compound  symmetry  measured  method  result
Sr2TeF2  I4/mmm  -  r2SCAN meta-GGA  electric field gradient Vzz at F 0.27 ×10²¹ V/m²; asymmetry parameter η of the F EFG tensor 0.00
RhPt2Sn4  R-3m  -  r2SCAN meta-GGA  average volume per atom 21 Å³/atom
Sr2RhSi  Amm2  -  r2SCAN meta-GGA  Sr 4d PDOS at EF (states/eV/Sr atom) 0.31; Rh 4d PDOS at EF (states/eV/Rh atom) 0.46; Si 3p PDOS at EF (states/eV/Si atom) 0.49
Hg7SnP4Br6  P213  volume 27.06 Å³/atom (diffraction)  r2SCAN+rVV10  average volume per atom 27 Å³/atom
mercuric peroxide  C2/m  -  r2SCAN+rVV10  E_above_hull 320 meV/atom; E_coh 2.15 eV/atom; mass per unit volume 9.04 g/cm³; ΔHf (incl. SOC) 0.003 eV/atom
Sc3Zn11  Immm  -  r2SCAN meta-GGA  reflectivity for light of wavelength 450 nm 48 %; reflectivity for light of wavelength 550 nm 53 %; reflectivity for light of wavelength 633 nm 58 %; reflectivity for light of wavelength 650 nm 59 %
CsTlSe4  Cm  -  r2SCAN+rVV10  formation enthalpy -0.5 eV/atom
Ca2LaCu4Ga2  C2/m  -  r2SCAN meta-GGA  formation enthalpy -0.3 eV/atom